{"formula": "MnRuBr5", "sg": "C2/m", "xc": "r2SCAN+U+rVV10", "formation energy per atom [eV/atom]": -0.75}
{"formula": "NaSr2LaTe4", "sg": "P4/nmm, No. 129", "xc": "r²SCAN", "V/N [Å³/atom]": 36.2}
{"formula": "K2AgI", "sg": "R-3m, No. 166", "xc": "r2SCAN+rVV10", "net magnetic moment μ [μB per atom]": 0.00}
{"formula": "Pd2CuAl", "sg": "P4/mmm, No. 123", "xc": "r²SCAN", "formation energy per atom [eV/atom]": -0.62}
{"formula": "CaTiN2", "sg": "P4/nmm", "xc": "PBE", "volumetric mass density [g/cc]": 3.53, "decomposition energy ΔE_d (compound minus competing phases) [meV per atom]": -96, "cohesive energy per atom [eV/atom]": 5.83}
{"formula": "TaV2C2", "sg": "Cmcm, No. 63", "xc": "r²SCAN", "calculated bandgap [eV]": 0.00}
{"formula": "CuVF8", "sg": "P2_1, No. 4", "xc": "r2SCAN+U", "maximum atomic magnetic moment μ_max [Bohr magnetons]": 1.16, "saturation magnetization [T]": 0.00, "energy by which FM order is favored over the best competing order [meV per magnetic atom]": -113}
{"formula": "HgZrS2", "sg": "P6_3/mmc, No. 194", "case": "NSP calculation", "xc": "r²SCAN", "V/N [Å³/atom]": 26.0}
{"formula": "Ca6PtI10", "sg": "P-1", "xc": "r2SCAN+rVV10", "net magnetic moment μ [μB per atom]": 0.00}
{"formula": "LaMnO3", "sg": "R-3c, No. 167", "xc": "PBE", "maximum atomic magnetic moment μ_max [Bohr magnetons]": 3.28, "saturation magnetization [T]": 0.77, "magnitude of the spin polarization at the Fermi level [%]": 92, "energy by which FM order is favored over the best competing order [meV per magnetic atom]": 31, "experiment": "LaMnO3 (orthorhombic perovskite, Pnma): ordered moment = 3.87 μB (powder, for Mn, earlier experiment)"}
{"formula": "CaHSBr", "sg": "P6_3mc, No. 186", "xc": "HSE06", "calculated bandgap [eV]": 5.34}
{"formula": "Rh3PtBi2Sb2", "sg": "Pm, No. 6", "case": "NSP calculation", "xc": "r²SCAN", "V/N [Å³/atom]": 20.5}
{"formula": "Sc2TcO5", "sg": "C2/m, No. 12", "xc": "HSE06, on the structure from r2SCAN, of the electrons alone, at long wavelengths", "refractive index from the HSE06 hybrid functional": 2.223, "HSE06 birefringence": 0.327}
{"formula": "LiScZrO4", "sg": "Pca2_1, No. 29", "xc": "r²SCAN", "calculated bandgap [eV]": 4.66}
{"formula": "Ti2GeO6", "sg": "C2, No. 5", "xc": "HSE06", "calculated E_g^dir [eV]": 5.21, "volumetric mass density [g/cc]": 3.58, "decomposition energy ΔE_d (compound minus competing phases) [meV per atom]": 56}
{"formula": "AgInSn2S6", "sg": "C2/m, No. 12", "xc": "r²SCAN", "ε_s": 15.7}